[GGA-PBE] cubic Co (Fm-3m, cubic): cell parameter a = 3.513 angstrom, density = 9.027 g/cm³, mean nearest-neighbor separation = 2.484 angstrom, average distance d_avg from Co to the 12 nearest atoms = 2.484 angstrom; vs experimental value: a = 3.55 Å (fcc, 298 K), density 8.7 g/cm³ (β, 293 K)
[r²SCAN] orthorhombic Li2 N1 O2 P1 (Cmc21, orthorhombic), carbon-on-nitrogen substitution (C_N), C doping level: 12.5%: cell parameter a = 8.999 angstrom, lattice constant b = 5.401 angstrom, lattice parameter c = 4.748 angstrom, mean distance between the dopant and its 2 nearest neighbours = 1.723 angstrom, volume change per atom = 1.147 %
[GGA-PBE] TiMoGe2Si2 (F222): cell parameter a = 4.829 angstrom, lattice constant b = 8.517 angstrom, lattice parameter c = 8.662 angstrom, density = 6.436 g/cm³, mean nearest-neighbor separation = 2.562 angstrom, minimum interatomic distance = 2.543 angstrom
[GGA-PBEsol] cubic Au1 Cd3 (Pm-3m, cubic), platinum-on-gold substitution (Pt_Au), sublattice concentration 1/8: cell parameter a = 4.224 angstrom, mean distance between the dopant and its 12 nearest neighbours = 2.956 angstrom, volume change per atom = -0.692 %
[DFT-LDA] Fe3 Mn2, (100)-oriented film, ≈10-Å-thick layer, film plane {211} in the underlying cubic frame: cell parameter a = 2.400 angstrom, lattice constant b = 5.888 angstrom, mean nearest-neighbor separation = 2.301 angstrom, geometric thickness (center to center of the outermost atoms) = 9.367 angstrom
[PBE+D3(BJ)] 1T-SnSe2 (P-3m1, trigonal), indium-on-tin substitution (In_Sn), sublattice concentration 1/9: cell parameter a = 3.867 angstrom, lattice parameter c = 5.836 angstrom, mean distance between the dopant and its 6 nearest neighbours = 2.770 angstrom, volume change per atom = -1.341 %
[DFT-LDA] TaNb2VO10 (Pm), N substituting for O (site 3 of 10), 5% N: cell parameter a = 3.849 angstrom, lattice constant b = 3.794 angstrom, lattice parameter c = 12.60 angstrom, mean distance between the dopant and its 3 nearest neighbours = 1.984 angstrom, volume change per atom = 0.479 %
[r²SCAN] hexagonal Hf1 Mo1 N2 (P-6m2, hexagonal), zirconium-on-hafnium substitution (Zr_Hf), Zr doping level: 11.1%: cell parameter a = 2.949 angstrom, lattice parameter c = 5.806 angstrom, mean distance between the dopant and its 6 nearest neighbours = 2.333 angstrom, volume change per atom = 0.256 %
[r²SCAN] trigonal Cd1 In1 Sb2 Sr1 (P3m1, trigonal), tin-on-antimony substitution (Sn_Sb) (next to 1 Cd and 3 In), Sn doping level: 25%: cell parameter a = 4.873 angstrom, lattice parameter c = 7.714 angstrom, mean distance between the dopant and its 4 nearest neighbours = 2.933 angstrom, volume change per atom = -1.062 %
[GGA-PBE] rhombohedral Mg2 O5 Zn3 (R3m, rhombohedral), cadmium-on-zinc substitution (Cd_Zn) (site 2 of 3), sublattice concentration 1/9: cell parameter a = 3.291 angstrom, lattice parameter c = 40.28 angstrom, mean distance between the dopant and its 4 nearest neighbours = 2.199 angstrom, volume change per atom = 2.242 %
[GGA-PBEsol] orthorhombic C1 N3 Nb4 (Cmmm, orthorhombic): cell parameter a = 6.233 angstrom, lattice constant b = 8.800 angstrom, lattice parameter c = 3.107 angstrom
[r²SCAN] tetragonal Rh2 Si2 Th1 (I4/mmm, tetragonal), bismuth-on-silicon substitution (Bi_Si), sublattice concentration 1/10: cell parameter a = 4.153 angstrom, lattice parameter c = 10.25 angstrom, mean distance between the dopant and its 5 nearest neighbours = 2.699 angstrom, volume change per atom = 3.638 %
[GGA-PBE] monoclinic Al2 N1 P1 (Cm, monoclinic), silicon-on-phosphorus substitution (Si_P), 12.5% Si-doped, at a (10-10) biaxial strain of -2.25% (ordered structure's axes): cell parameter a = 6.180 angstrom, lattice constant b = 3.411 angstrom, lattice parameter c = 5.664 angstrom, mean distance between the dopant and its 4 nearest neighbours = 2.329 angstrom, volume change per atom = 0.672 %
[r²SCAN] monoclinic Al3 B5 N8 (Cm, monoclinic): cell parameter a = 9.677 angstrom, lattice constant b = 5.512 angstrom, lattice parameter c = 4.827 angstrom, density = 3.401 g/cm³, mean nearest-neighbor separation = 1.639 angstrom, angle β between the conventional lattice vectors a and c = 110.5 degrees
[GGA-PBEsol] monoclinic Al1 As2 Ga1 (Cm, monoclinic): cell parameter a = 14.92 angstrom, lattice constant b = 4.013 angstrom, lattice parameter c = 6.942 angstrom, density = 4.452 g/cm³, mean nearest-neighbor separation = 2.458 angstrom, angle β between the conventional lattice vectors a and c = 117.7 degrees
[DFT-LDA] trigonal Ge1 Si11 (P3m1, trigonal): cell parameter a = 3.817 angstrom, lattice parameter c = 18.95 angstrom
[PBE+D3(BJ)] 2H-WS2, with +3% equibiaxial strain applied parallel to (0001): cell parameter a = 3.248 angstrom, lattice parameter c = 12.01 angstrom; vs experimental value: unstrained WS2 (tungstenite, P63/mmc): a = 3.18 Å
[r²SCAN] tetragonal C2 N1 Ta1 Zr2 (I4/mmm, tetragonal): cell parameter a = 3.259 angstrom, lattice parameter c = 13.73 angstrom
[PBE+D3(BJ)] hexagonal Mo1 Se4 Ta1 (P-6m2, hexagonal): cell parameter a = 3.354 angstrom, lattice parameter c = 12.65 angstrom
[rev-vdW-DF2] rhombohedral Ge1 S4 Sb2 (R3m, rhombohedral), phosphorus-on-sulfur substitution (P_S) (site 3 of 4), sublattice concentration 1/16: cell parameter a = 3.847 angstrom, lattice parameter c = 37.33 angstrom, mean distance between the dopant and its 6 nearest neighbours = 2.834 angstrom, volume change per atom = -1.689 %
[GGA-PBEsol] tetragonal Ge1 Hf2 (I4/mcm, tetragonal): cell parameter a = 6.539 angstrom, lattice parameter c = 5.259 angstrom; vs experimental value: a = 6.596, c = 5.291 Å (polycrystal, X-ray powder diffraction)
[r²SCAN] trigonal Hg2 Mg1 Se1 Te2 (P3m1, trigonal), silver-on-mercury substitution (Ag_Hg) (next to 3 Se and 1 Te), Ag doping level: 25%: cell parameter a = 4.496 angstrom, lattice parameter c = 10.93 angstrom, mean distance between the dopant and its 4 nearest neighbours = 2.689 angstrom, volume change per atom = -2.672 %
[GGA-PBE] half-Heusler HfNiSn (F-43m, cubic): cell parameter a = 6.115 angstrom; vs experimental value: a = 6.08 Å (half-Heusler, synchrotron powder XRD)
[GGA-PBE] tetragonal Nd2 O2 Sb1 (I4/mmm, tetragonal): cell parameter a = 3.966 angstrom, lattice parameter c = 13.71 angstrom, density = 6.812 g/cm³, mean nearest-neighbor separation = 2.564 angstrom, minimum interatomic distance = 2.307 angstrom; vs experimental value: a = 3.965 Å (single crystal, 293 K, single-crystal X-ray diffraction)